{"formula": "hexagonal potassium yttrium iridium oxide (K3YIr2O9)", "sg": "P63/mmc", "xc": "HSE", "calculated energy band gap [eV]": 2.03}
{"formula": "I-Cu2WSe4", "xc": "DD-r2SCANH with spin-orbit coupling", "calculated energy band gap [eV]": 2.09}
{"formula": "trigonal ordered IrSeBr0.5Cl0.5", "sg": "P3m1", "xc": "HSE", "calculated energy band gap [eV]": 1.94}
{"formula": "Lu3Ni2AgAl3", "sg": "P-62m", "case": "no spin", "xc": "r²SCAN", "calculated energy band gap [eV]": 0.00}
{"formula": "rhombohedral Sr(IO3)2", "sg": "R-3", "xc": "HSE06+D3", "calculated energy band gap [eV]": 5.41}
{"formula": "trigonal intermetallic La3Al2", "sg": "P-3m1", "xc": "r²SCAN", "calculated energy band gap [eV]": 0.00}
{"formula": "orthorhombic barium niobium oxide (BaNb2O6)", "sg": "Pbam", "xc": "HSE", "calculated energy band gap [eV]": 4.08, "experiment": "BaNb2O6 (C2221): band gap 3.84 eV (powder, diffuse reflectance)"}
{"formula": "orthorhombic TlOCl", "sg": "Pmmn", "xc": "r²SCAN", "calculated energy band gap [eV]": 1.13}
{"formula": "monoclinic gallium tantalum oxide (GaTaO4)", "sg": "Pc", "xc": "HSE", "calculated energy band gap [eV]": 4.89, "experiment": "GaTaO4 (P2/c): band gap 4.61 eV (powder, diffuse reflectance)"}
{"formula": "NaBeAsO4", "sg": "Cc", "xc": "HSE", "calculated energy band gap [eV]": 6.25}
{"formula": "hexagonal ordered Ba0.5Ca0.5O", "sg": "P63/mmc", "xc": "HSEsol", "calculated energy band gap [eV]": 4.21}
{"formula": "orthorhombic cesium cobalt oxide (Cs3Co2O5)", "sg": "P212121", "xc": "HSE", "calculated energy band gap [eV]": 2.74}
{"formula": "minrecordite CaZn(CO3)2", "xc": "HSE", "calculated energy band gap [eV]": 6.18}
{"formula": "orthorhombic AlSbCl8", "sg": "Cmcm", "xc": "r2SCAN+D4", "calculated energy band gap [eV]": 1.72}
{"formula": "TiVNiBe", "sg": "F-43m", "xc": "r²SCAN", "calculated energy band gap [eV]": 0.00}
{"formula": "NaZnSb", "sg": "P63/mmc", "xc": "HSEsol", "calculated energy band gap [eV]": 1.48}
{"formula": "monoclinic Ba2AsI2", "sg": "C2/m", "xc": "HSE", "calculated energy band gap [eV]": 1.45}
{"formula": "rhombohedral potassium magnesium arsenide (KMg4As3)", "sg": "R-3m", "xc": "HSE", "calculated energy band gap [eV]": 1.57}
{"formula": "Nb3C14Te6", "sg": "P-6", "xc": "r2SCAN+rVV10", "calculated energy band gap [eV]": 0.00}
{"formula": "hexagonal intermetallic NiGa", "sg": "P6/mmm", "xc": "r²SCAN", "calculated energy band gap [eV]": 0.00}
{"formula": "orthorhombic platinum oxide (PtO2)", "sg": "Pbcn", "xc": "HSE06+D3", "calculated energy band gap [eV]": 2.00, "experiment": "PtO2 (P-3m1): band gap 1.8 eV (nanostructure, quoted from Jin et al.)"}
{"formula": "RbIrF4", "sg": "C2/c", "xc": "r²SCAN", "calculated energy band gap [eV]": 1.67}
{"formula": "monoclinic lithium nickel rhodium oxide (Li2Ni3RhO8)", "sg": "C2/m", "xc": "r2SCAN+U", "calculated energy band gap [eV]": 0.00}
{"formula": "trigonal KNaSO4", "sg": "P3m1", "xc": "HSE", "calculated energy band gap [eV]": 7.08}